Computed values

Ni2Pd2Pt (Immm) / r²SCAN / average QTAIM atomic volume of Ni 10.4 Å3 / average QTAIM atomic volume of Pd 14.9 Å3 / average QTAIM atomic volume of Pt 16.6 Å3
B₂Rh₃Yb (P6/mmm, #191) / r²SCAN / n(Yb 5d) per atom summed over filled states 1.7 / occupied Yb 5d band center relative to the Fermi level -3.73 eV / n(Yb 4f) per atom summed over filled states 13.6 / occupied Yb 4f band center relative to the Fermi level -0.52 eV / n(Rh 4d) per atom summed over filled states 8.2 / occupied Rh 4d band center relative to the Fermi level -3.48 eV
CoNiPd (C2/m, #12) / r²SCAN / ρ × λ (worst axis) 13.1 ×10⁻¹⁶ Ω m² / current spin polarisation P 52 %
K3Mn2Cl9 (C2/c) / r2SCAN+U+rVV10 / calculated bandgap energy 0.6 eV
MgNi4Rh (F-43m) / r²SCAN / magnetic moment per atom 0.5 μB/atom
C₂EuO₆Tl (C2/c, #15) / r²SCAN / d_NN(C–O) 1.26 Å / d_NN(Eu–O) 2.36 Å / d_NN(Tl–O) 2.84 Å
Cu₂IrNi (P4mm, #99), 193Ir Mössbauer spectrum / r²SCAN / Ir isomer shift δ (vs. Ir metal) 0.40 mm/s
Nb₅Zr (Cmmm, #65) / r²SCAN / V_zz at the Zr nucleus -1.75 ×10²¹ V/m² / asymmetry parameter η of the Zr EFG tensor 0.77 / Zr NQCC (absolute value) 7.44 MHz / highest Zr NQR frequency 2.04 MHz
ScInCrF6 (C2) / r2SCAN+U shifted to the HSE06 gap / long-wavelength refractive index 1.57 / ε_∞ 2.46 / n at 589 nm 1.59 / birefringence in the long-wavelength limit 0.013 / optical birefringence at 589 nm 0.014 / constringence 35
BF₁₃Sn₅ (P2₁/c, #14) / r2SCAN+rVV10 / formation energy from the elements -2.6 eV/atom
NiPd₄Rh (C2/m, #12) / r²SCAN / ρ × λ (worst axis) 11.2 ×10⁻¹⁶ Ω m² / current spin polarisation P 20 %
CrGeV₂ (P4₂/mmc, #131) / r²SCAN / V/N 13 Å^3/atom
InMg₅Y₄ (C2/m, #12) / r²SCAN / free-carrier plasma frequency 2.81 eV / Fermi velocity v_F (rms) 3.67 ×10⁵ m/s / electrical resistivity times electron MFP 24.9 ×10⁻¹⁶ Ω m² / minimum plasma energy ħω_p 2.65 eV / maximum plasma energy ħω_p 3.09 eV / ρλ along the most favorable axis 22.1 ×10⁻¹⁶ Ω m²
AsAu₂CsS₄ (I222, #23) / r2SCAN+rVV10 / effective hole mass parallel to b 0.57 mₑ / hole effective mass along the c axis 0.67 mₑ / hole effective mass along a 2.0 mₑ
BaBe₂Cs₂F₈ (R3̄m, #166) / r²SCAN / formation energy from the elements -3.6 eV/atom
CaGa₄S₇ (Pmn2₁, #31) / r²SCAN / r2SCAN band gap without spin-orbit coupling 3.18 eV
AsF₂Rb₅S₄ (Amm2, #38) / r2SCAN+rVV10 shifted to the HSE06 gap / long-wavelength refractive index 1.74 / ε_∞ 3.04 / n at 589 nm 1.79 / birefringence in the long-wavelength limit 0.016 / optical birefringence at 589 nm 0.018 / constringence 22
NaCoNbS3 (P21/m) / r²SCAN / d_NN(Co–S) 2.23 Å / d_NN(Nb–S) 2.42 Å / d_NN(Na–S) 2.82 Å
AgInGa6 (Pmm2) / r²SCAN / distance between nearest gallium atoms 2.69 Å / d_NN(Ag–Ga) 2.76 Å / d_NN(In–Ga) 2.88 Å
CuInO₂ (I4̄2d, #122) / r²SCAN / V/N 14 Å^3/atom [observed: CuInO2 (R-3m): volume = 13.60 Å³/atom (diffraction)]
AgPt2Se4 (P2/m) / r²SCAN / single-crystal elastic constant C46 -7.0 GPa
Cs2MoS4 (Pnma) / r2SCAN+rVV10 / formation energy from the elements -1.2 eV/atom
SrAg6In2 (P4/mmm) / r²SCAN / bare Drude plasma energy 5.60 eV / minimum unscreened plasma energy over polarizations 5.19 eV / lowest plasmon energy 7.42 eV / −ε_1/ε_2 at 633 nm 1.4 / solar absorptance α_s (opaque) 24 % / daylight transmission at 10 nm thickness 37 %
AgAu₂In₃SrY₂ (Amm2, #38) / r²SCAN (remark: metallic, and in good metals electrons carry most of the heat) / ratio of bulk to shear moduli (K/G) 2.15 / compressional wave velocity 3.70 km s⁻¹ / sound velocity v_T (shear mode) 1.98 km s⁻¹ / average speed of sound 2.21 km s⁻¹ / Θ_D 229 K / minimum phonon thermal conductivity 0.51 W m-1 K-1